Calculated properties

According to r²SCAN+rVV10, diindium triselenide (space group Cc) has a κph,a (300 K, r2SCAN BTE) of 2.41 W/(m K), a b-axis κl at T = 300 K obtained by solving the BTE with the r²SCAN functional of 1.69 W/(m K), a lattice thermal conductivity κL in the c direction at 300 K from the phonon BTE with the r2SCAN functional of 2.71 W/(m K), a thermal-conductivity-weighted median phonon mean free path at 300 K from r2SCAN BTE calculations of 46.8 nm, a κL (avg., isotopically pure, 300 K, r2SCAN-BTE) of 2.24 W/(m K) and a four-phonon scattering fraction for heat-carrying modes at 300 K from the Boltzmann transport equation with r2SCAN of 17.5 %. In the lab, In2Se3 (α) shows a thermal conductivity of 1.05 W/(m K) (300 K). In the lab, In2Se3 (β, R-3m) shows a thermal conductivity of 60 W/(m K) (in the basal plane, 35 nm thick layer, micro-Raman with FEA).
At the r²SCANh level, GaTa3O9 (space group Pmc21) shows a mean atomic volume of 12.0 A^3/atom.
According to r²SCAN, from the optical spectrum, MnP-type nickel monosilicide (space group Pnma) (wavelength: 633, thickness: 10) has an intraband plasma frequency of 5.41 eV. In experiments on it, the plasma energy is 3.8 eV (Drude fit to optical constants).
According to anisotropic Eliashberg theory in r²SCAN, face-centered tetragonal indium metal has an anisotropic Migdal–Eliashberg critical temperature Tc (r²SCAN, SOC-corrected where applicable) of 4.3 K.
At the r²SCAN+U level, LiNbO3-type LiUO3 shows a magnetization M of 0.00 μ_B/atom.
According to PBEsol, with the gap widened to HSE06's, Zn2TeS (space group P-4m2) has an electronic part of the relative permittivity after widening the bandgap to that of HSE06 of 6.5 and a static dielectric constant ε0 with a scissor correction to the HSE06 gap of 9.7.
According to r²SCAN, from the optical spectrum, NbWSe4 (space group P-6m2) has an intraband plasma frequency of 2.03 eV.
According to Boltzmann equation in r²SCAN+U, GdMoO4F (space group P21/c) has a relative contribution of phonon coherences to the lattice thermal conductivity at 300 K (BTE, r2SCAN+U) of 17.00 % and an average frequency-normalised phonon broadening at 300 K from r2SCAN+U Boltzmann transport calculations of 3.40 %.